We ran DFT (r2SCAN) on the (11-20) surface of TmFe3Si2 in P6/mmm and found that its γ_surf is 2.17 J/m2. In experiments on YIr2Si2 (P4/nmm), the band gap is 0 eV (a metal, no gap). When ThCr2Si2-type YIr2Si2 is calculated with DFT (r2SCAN), the computed band-gap energy is 0.00 eV. We ran DFT (r2SCAN) on orthorhombic Ca3Pt4ZnAl6 in Immm and found that its magnetic moment is 0.00 μB per atom. We ran hybrid DFT (HSE06) on CaPbTe2 in R-3m and found that its computed band-gap energy is 2.03 eV. When triclinic Na6Hf2O7 in P-1 is calculated with r2SCAN+rVV10, the magnetic moment is 0.00 μB per atom. We ran DFT (r2SCAN) on Pa15WN16 in Im-3m and found that its formation enthalpy is -1.66 eV per atom. When trigonal YTiSbO6 in P312 is calculated with hybrid DFT (HSE06), the computed band-gap energy is 4.63 eV. When rhombohedral Zr3TaFe8 in R3m is calculated with DFT (r2SCAN), the bulk elastic modulus is 149 GPa. We ran DFT (r2SCAN) on a dilute Cu solute in monoclinic Pt11CuGe24 in P2/m and found that its dopant solution energy is 0.44 eV, its dopant solution energy at the solubility limit is 0.44 eV, its ΔV per solute atom is -2.8 Å3 and its binding energy of the impurity-vacancy pair is 0.31 eV. When monoclinic Cu3Mo2O10 in P2_1/c is calculated with DFT (r2SCAN), the computed band-gap energy is 0.33 eV. We ran r2SCAN+rVV10 on InTeS2 in R-3m and found that its formation enthalpy is -0.40 eV per atom. When CdGeN2 in I-42d is calculated with DFT (r2SCAN), the volumetric mass density is 6.78 g/cm^3, the decomposition energy (negative if stable) is 10 meV/atom and the atomization energy per atom is 3.73 eV per atom. We ran DFT (r2SCAN) on a neutral S-site vacancy in orthorhombic Mg2CdS3 in Cmc2_1 and found that its M_tot(with vacancy) − M_tot(pristine) is 0.00 μB. We ran r2SCAN+rVV10 on Sr7Au3 in P63mc and found that its bulk elastic modulus is 24 GPa. We ran DFT (r2SCAN) on orthorhombic V2Rh5Ge in Pbam and found that its average volume per atom is 13.6 Å^3/atom. Measurements on PtO2 (P-3m1) find a band gap of 1.3 eV (film, optical). We ran hybrid DFT (HSE06) on alpha-PtO2 in P-3m1 and found that its computed band-gap energy is 2.92 eV. When the orthorhombic HoGeSi(061) surface in Cmcm is calculated with DFT (r2SCAN), the work function φ is 4.36 eV. When the cubic MgSi23(110) surface in Pm-3n is calculated with DFT (r2SCAN), the γ_surf is 1.16 J/m2. When the tetragonal Zr4RuPd(102) surface in P4/mmm is calculated with DFT (r2SCAN), the γ_surf is 1.83 J/m2. We ran DFT (r2SCAN) on Sr7CoTi6Ir2O24 in Cm and found that its formation enthalpy is -2.90 eV per atom. When tetragonal HfTi4BN4 in I4/m is calculated with DFT (r2SCAN), the formation enthalpy is -1.66 eV per atom. When orthorhombic Y2SbS in Pnma is calculated with DFT-PBEsol, the volumetric mass density is 5.45 g/cm^3, the decomposition energy (negative if stable) is 26 meV/atom and the density of states at the Fermi level is 0.35 per eV per atom. We ran DFT (r2SCAN) on a neutral Zr vacancy in ZrCoGa in Imma (Zr-rich) and found that its formation energy E_f is 2.17 eV. When Mg2O(SO4) in C2/m is calculated with r2SCAN+rVV10, the depth of the in-gap state of the self-trapped hole is 2.96 eV and the EST (hole) is 1.33 eV.